{"compound": "CsPbCl2Br", "space_group": "P4/mbm, No. 127", "system": "(100) surface, 7.7 Å slab", "method": "SCAN+rVV10", "theoretical direct gap E_g,dir [eV]": 3.086, "measured": "bulk CsPbCl2Br (alloy, Pnma): band gap = 2.88 eV"}
{"compound": "orthorhombic SiAs2", "space_group": "Pbam, No. 55", "method": "HISS", "theoretical direct gap E_g,dir [eV]": 2.036}
{"compound": "RbNaPb2As2", "space_group": "P3m1", "system": "(11-20) surface, 6.4 Å film", "method": "GW (G0W0 from PBEsol)", "theoretical direct gap E_g,dir [eV]": 1.256}
{"compound": "RbK5P2", "space_group": "P3m1", "system": "(11-20) surface, 14.1 Å film", "method": "HISS", "theoretical direct gap E_g,dir [eV]": 0.525}
{"compound": "CdInPSe", "space_group": "R3m, No. 160", "system": "(11-20) surface, 6.3 Å slab", "method": "DFT (r2SCAN)", "theoretical direct gap E_g,dir [eV]": 1.562}
{"compound": "Ge2SSe", "space_group": "Pmc2_1, No. 26", "method": "PBE0@PBE", "theoretical direct gap E_g,dir [eV]": 2.324, "measured": "Ge2SSe (alloy, Pnma): smallest direct gap = 1.38 eV (polarised absorption and photoreflectance)"}
{"compound": "SrCaSn", "space_group": "F-43m, No. 216", "system": "(110) surface, 13.6 Å slab", "method": "TASK", "theoretical direct gap E_g,dir [eV]": 1.131}
{"compound": "Mg2STe", "space_group": "R3m, No. 160", "system": "(11-20) surface, 6.4 Å slab", "method": "WC", "theoretical direct gap E_g,dir [eV]": 2.433}
{"compound": "CsClF", "space_group": "I4/mmm", "system": "(110) surface, 9.0 Å film", "method": "hybrid DFT (HSE06)", "theoretical direct gap E_g,dir [eV]": 4.943}
{"compound": "BaS3", "space_group": "Aea2, No. 41", "system": "(010) surface, 8.6 Å slab", "method": "HISS+SOC", "theoretical direct gap E_g,dir [eV]": 3.083, "measured": "BaS3 (P-421m): optical gap = 2.6 eV (give or take 0.1, at room temperature, from a Tauc plot of transmittance, on a polycrystalline film)"}
{"compound": "Li2CdSiS4", "space_group": "I-4, No. 82", "system": "(100) surface, 5.6 Å slab", "method": "HISS", "theoretical direct gap E_g,dir [eV]": 4.230, "measured": "bulk Li2CdSiS4 (orthorhombic, Pmn21): band gap = 3.76 eV"}
{"compound": "HgS", "space_group": "P4_2/mnm, No. 136", "system": "(001) surface, 12.5 Å slab", "method": "hybrid DFT (HSE06)", "theoretical direct gap E_g,dir [eV]": 1.327, "measured": "bulk HgS (P3121): band gap = 2.1 eV (red form)"}
{"compound": "Zn2OSe", "space_group": "I-42d", "system": "(110) surface, 5.4 Å film", "method": "hybrid DFT (HSE06)", "theoretical direct gap E_g,dir [eV]": 2.735}
{"compound": "Ra2CaSeO6", "space_group": "Fm-3m, No. 225", "method": "hybrid DFT (HSE06)", "theoretical direct gap E_g,dir [eV]": 3.855}
{"compound": "In5PAs4", "space_group": "Imm2, No. 44", "system": "(100) surface, 8.6 Å slab", "method": "MS0", "theoretical direct gap E_g,dir [eV]": 1.169}
{"compound": "Sc2S3", "space_group": "R-3c, No. 167", "system": "(10-10) surface, 5.5 Å slab", "method": "hybrid DFT (HSE06)", "theoretical direct gap E_g,dir [eV]": 2.875, "measured": "bulk Sc2S3 (Fddd): band gap = 2.8 eV"}
{"compound": "AlB5N6", "space_group": "C2, No. 5", "system": "(100) surface, 11.9 Å slab", "method": "HISS", "theoretical direct gap E_g,dir [eV]": 4.269}
{"compound": "Sc2S2Se", "space_group": "Immm, No. 71", "system": "(100) surface, 3.7 Å slab", "method": "hybrid DFT (HSE06)", "theoretical direct gap E_g,dir [eV]": 2.699}
{"compound": "Cu2CdGeS4", "space_group": "I-42m", "system": "(100) surface, 5.5 Å film", "method": "DFT (LDA)", "theoretical direct gap E_g,dir [eV]": 0.707, "measured": "bulk Cu2CdGeS4 (orthorhombic wurtzite-like, Pmn21): band gap = 2.05 eV (quoted from earlier experiment)"}
{"compound": "ScSb5Se6Te3", "space_group": "Cm, No. 8", "system": "free-standing 2D crystal, 2-layer slab", "method": "r²SCAN+D3(BJ)", "theoretical direct gap E_g,dir [eV]": 0.443}
{"compound": "Sr2AuN", "space_group": "R-3m", "system": "(11-20) surface, 5.7 Å film", "method": "HISS", "theoretical direct gap E_g,dir [eV]": 0.657}
{"compound": "ZnSnAsSb", "space_group": "Cc, No. 9", "system": "(010) surface, 8.6 Å slab", "method": "DFT (LDA)", "theoretical direct gap E_g,dir [eV]": 0.733}
{"compound": "KScSe2", "system": "(11-20)-oriented film, approximately 14 Å thick, indexed in the ordered unit cell, with Rb on the outermost K sites", "method": "hybrid DFT (HSE06)", "theoretical direct gap E_g,dir [eV]": 2.406}
{"compound": "InSbSe3", "space_group": "P3m1, No. 156", "system": "free-standing 2D crystal, 1L", "method": "HLE17", "theoretical direct gap E_g,dir [eV]": 1.579, "measured": "bulk InSbSe3 (Pnma): band gap = 0.92 eV (optical measurement)"}
{"compound": "KAgF6", "space_group": "R-3m", "method": "hybrid DFT (HSE06)", "theoretical direct gap E_g,dir [eV]": 3.663}
{"compound": "LaOH", "space_group": "F-43m, No. 216", "method": "DFT (LDA)", "theoretical direct gap E_g,dir [eV]": 3.515}
{"compound": "SrGa2Si2", "space_group": "P-3m1, No. 164", "system": "(11-20) surface, 4.2 Å slab", "method": "sX-LDA", "theoretical direct gap E_g,dir [eV]": 0.830}
{"compound": "CdSnO3", "space_group": "R3c, No. 161", "system": "(11-20) surface, 11.1 Å slab", "method": "PBEsol+D3", "theoretical direct gap E_g,dir [eV]": 0.705, "measured": "bulk CdSnO3 (Pnma): band gap = 3.0 eV (powder)"}
{"compound": "RbIO2F2", "space_group": "Pca2_1, No. 29", "system": "(100) surface, 12.7 Å slab", "method": "DFT (r2SCAN)", "theoretical direct gap E_g,dir [eV]": 4.581}
{"compound": "Mg2Al2S2Se3", "space_group": "P-3m1, No. 164", "method": "rVV10", "theoretical direct gap E_g,dir [eV]": 1.127}
{"compound": "La3CuO6", "system": "(110)-oriented film, approximately 10 Å thick, indexed in the ordered unit cell, with S on the outermost O sites", "method": "DFT-PBEsol", "theoretical direct gap E_g,dir [eV]": 0.530}
{"compound": "Sc2CrH6", "space_group": "Fm-3m, No. 225", "system": "(111) surface, 15.0 Å slab", "method": "hybrid DFT (HSE06)", "theoretical direct gap E_g,dir [eV]": 1.585}